First-principles data

PBEsol gives ordered Cd₀.₅Zn₀.₅Ga₂O₄ [F-43m, no. 216] a static εr of 11.6. PET-OMAD-S (machine-learned potential) predicts that γ-TiAl has a lowest q = 0 optical phonon frequency ν_opt (minus sign if imaginary) of 267.5 1/cm. PBE gives MnZn3 [Pm-3m] (remark: not the ground state) a volume per atom of 13.9 Å^3/atom. Experiment gives MnZn3 (Pm-3m) a volume of 14.38 Å³/atom (diffraction). PBE+D3(BJ) predicts that ordered InTe₀.₂₅Se₀.₂₅S₀.₅ [P3m1, no. 156] (+2% (0001) biaxial strain) has an elastic strain energy of 4.914 meV/atom and a ⟨σ∥⟩ (tension positive) of 1.249 GPa. PBEsol gives Hf1 O4 Si1 [Fmmm, no. 69] (remark: doubtful) a harmonic mean of the directional hole effective masses of 1.797 m_e. PET-OMat-S (machine-learned potential) gives In2 N7 Sc5 [R-3m, no. 166] (+1.5% (0001) biaxial strain) an elastic strain energy of 6.842 meV/atom and a ⟨σ∥⟩ (tension positive) of 5.988 GPa. AM05 gives Ni1 Pt1 Si2 [Pmn2₁, no. 31] a volume per atom of 13.3 Å^3/atom. PBE predicts that sphalerite-type CdSe (at 8 gigapascals) has a volume per atom of 26.0 Å^3/atom. As measured, CdSe (P63mc) at ambient pressure has a volume of 28.05 Å³/atom (diffraction). SevenNet-0 (machine-learned potential) predicts that Cl2 Pd1 [Pnnm, no. 58] (remark: doubtful: it relaxed to a cell whose proportions differ from the given one's by over 8%) has an E_f of -0.53 eV per atom. In experiments on it, the formation enthalpy is -189.9 kJ/mol, or -0.6561 eV/atom (298 K). PBEsol predicts that La2 Na2 O10 Zr3 [I4/mmm, no. 139] (at 2 gigapascals) has a volume per atom of 14.2 Å^3/atom. LDA gives ordered Ge₀.₅Si₀.₅SSe [C2, no. 5] (uniaxial strain ∥ [001]: +1%, transverse dimensions constant) a harmonic mean of the directional hole effective masses of 1.004 m_e, an elastic strain energy of 0.335 meV/atom and a uniaxial stress (+ tensile, − compressive) of 0.541 GPa. LDA predicts that As1 B1 [P6₃/mmc, no. 194] (under biaxial strain of +3% in the (0001) plane, other dimensions fixed) has an elastic strain energy of 42.58 meV/atom and a ⟨σ∥⟩ (tension positive) of 12.23 GPa. PET-OMat-S+D3(BJ) (machine-learned potential) gives Bi3SbTe6 [R3m] (+0.5% biaxial strain in the (001) plane) an elastic strain energy of 0.246 meV/atom and a ⟨σ∥⟩ (tension positive) of 0.234 GPa. PBEsol predicts that Al2 As2 In1 Sb1 [Imm2, no. 44] (under uniaxial strain of +1.6% in the [010] direction) has a lattice constant a of 4.200 Å, a unit-cell edge length b of 12.88 Å, a cell parameter along the c axis of 5.889 Å, a ρ_calc of 4.591 g/cm³, an average distance from each atom to its closest neighbor of 2.534 Å and a d_min(As–first shell) of 2.472 Å. PBEsol predicts that Pt1 Se1 [Fm-3m, no. 225] has a volume per atom of 17.7 Å^3/atom. PBE predicts that Mo1 N6 W5 [Pmm2, no. 25] has a largest Mo–ligand distance in the first coordination shell of 2.329 Å.